crystal; symmetry; system; theory; remark; result; experiment
ScGe₂NbO₆; Amm2; (001) biaxial strain, ε = -3%; PET-MAD-S 1.6 (machine-learned potential); -; volume 13.3 Å³/atom; -
Ta4Nb3C7; R3m; -; r2SCAN+rVV10; -; volume 11.2 Å³/atom; -
Ga₂AlP₃; P3m1; -; DFT (LDA); -; "elastic stiffness constant C33 178.6 GPa; elastic stiffness constant C44 44.93 GPa"; -
AgAlSSe; R3m; -; DFT-PBEsol; -; lowest zone-center optical phonon frequency (negative if imaginary) 41.64 cm^-1; -
SrHfMo₂P₆; Pma2; (001) biaxial strain, ε = +1%; DFT-PBEsol; -; "unit-cell edge length a 5.790 Å; b lattice parameter 5.150 Å; c 11.75 Å; mass per unit volume 6.102 g/cm³; average nearest-neighbor distance ⟨dNN⟩ 2.489 Å; distance from strontium to the closest atom in its first coordination shell 2.976 Å"; -
Pt10In2CTe; Pmmm; -; SevenNet-l3i5 (machine-learned potential); -; enthalpy of formation -0.01 eV per atom; -
luzonite AlGa₃As₄; -; -; DFT-PBEsol; without LO-TO splitting; highest phonon wavenumber at q = 0 (without LO–TO splitting) 354 cm^-1; -
Sr2TiSnO6; P4/mmm; on the lattice of Sr2PbSnO6; DFT (r2SCAN); -; computed lowest direct bandgap 2.395 eV; -
Al₄PAs₂Sb; Cm; -; PET-MAD-S 1.6+D3(BJ) (machine-learned potential); -; volume 23.5 Å³/atom; -
tetragonal PbTiO3; P4mm; -3.6% biaxial strain in the (110) plane, other dimensions held; hybrid DFT (HSE06); -; computed lowest direct bandgap 3.761 eV; -
BaSrTi₂O₆; Fm3̄m; uniaxial strain ε = +1% along [110]; DFT (LDA); -; computed lowest direct bandgap 1.660 eV; BaSrTi2O6 (alloy, Pm-3m): smallest direct gap = 3.96 eV (film, optical transmittance)
K₂SbNbO₆; Pm; -; vdW-DF2; doubtful: it includes the strain energy of another functional's geometry; enthalpy of formation -2.27 eV per atom; -
NbP; I4₁md; (100) biaxial strain, ε = +0.5%; PET-MAD-S 1.6 (machine-learned potential); -; "strain energy per atom 0.718 meV atom⁻¹; average of the two in-plane principal stresses (tension taken as positive) 1.417 GPa"; -
KSrHfBiO₆; P4₂/mmc; -; SevenNet-0 (machine-learned potential); -; "aggregate shear-wave velocity VS 3.397 km/s; Debye temperature (elastic) 457.0 K"; -
Ti4C3N; Pm-3m; +3% uniaxial strain along [001]; GFN1-xTB (tight binding); -; volume 9.8 Å³/atom; -
W₃VS₇Se; P3m1; -; DFT-PBEsol; -; magnetization M 0.03 Bohr magnetons per atom; -
Pd₂Ni₆Ge₇Si; Pm; (001) biaxial strain, ε = +0.5%; DFT (r2SCAN); -; "unit-cell edge length a 5.465 Å; b lattice parameter 3.466 Å; c 11.74 Å; mass per unit volume 8.225 g/cm³; average nearest-neighbor distance ⟨dNN⟩ 2.353 Å; distance from nickel to the closest atom in its first coordination shell 2.234 Å"; -
WSe₃; Pm3̄m; -; rSCAN; -; "DOS within ~0.2 eV of EF 0.669 states/eV per atom; average Fermi velocity 5.955 10⁵ m/s"; -
Mg3ZrHf2O9; P4/mmm; -; DFT-PBEsol; -; conduction-band effective mass 0.23 m0; -
GeZrO₃; Amm2; -; CHGNet 0.3.0 (machine-learned potential); -; volume 14.8 Å³/atom; -
NbWS2Te2; P3m1; +1% uniaxial strain along [1-100]; PBE+D3(BJ); -; average strain perpendicular to the loading direction -0.193 %; -
MoSSe; P6̄m2; P6̄m2 ordering, 5% unlike pairs; GFN1-xTB (tight binding); doubtful: it relaxed to a cell whose proportions differ from the given one's by over 8%; volume 19.1 Å³/atom; -
C54 TiSi2; Fddd; at 2.5 GPa; DFT (r2SCAN); -; volume 13.8 Å³/atom; TiSi2 (Fddd) at ambient pressure: volume = 14.14 Å³/atom (diffraction)
BaAg₂S₂; P3̄m1; (101̄0) biaxial strain, ε = -3%; MACE-MPA-0 (machine-learned potential); -; "strain energy per atom 12.70 meV atom⁻¹; average of the two in-plane principal stresses (tension taken as positive) -2.829 GPa"; -
MoRe₃; Pmm2; -; DFT-PBE; -; volume 15.2 Å³/atom; -
ScGaO3; C2/m; -3% uniaxial strain along [100]; PET-OMat-S+D3(BJ) (machine-learned potential); -; volume 11.8 Å³/atom; -
CsRbAgInCl₆; F4̄3m; -; PBE+D3(BJ); -; computed bandgap energy 0.94 eV; -
MgCdSnGeO₆; R3; -; DFT (r2SCAN); -; direction-averaged hole mass mh (harmonic mean) 1.956 m0; -
PtNiV₂O₆; Pbam; -; DFT (r2SCAN); -; largest local magnetic moment (spin contribution) 1.630 μ_B; -
Ti₂NbAl₅; Pmm2; (100) biaxial strain, ε = -3%; DFT-PBE; -; "longest Al bond length in the first coordination shell 2.892 Å; lattice strain Δd/d0 of the (100) planes 2.683 %"; -
TiN; Fm3̄m; with the lattice vectors of ScN; DFT-PBEsol; without LO-TO splitting; highest phonon wavenumber at q = 0 (without LO–TO splitting) 331 cm^-1; -
CdZnSe₂; P3m1; -; PBE+D4; -; energy relative to the P4̄m2 phase 15.50 meV atom⁻¹; -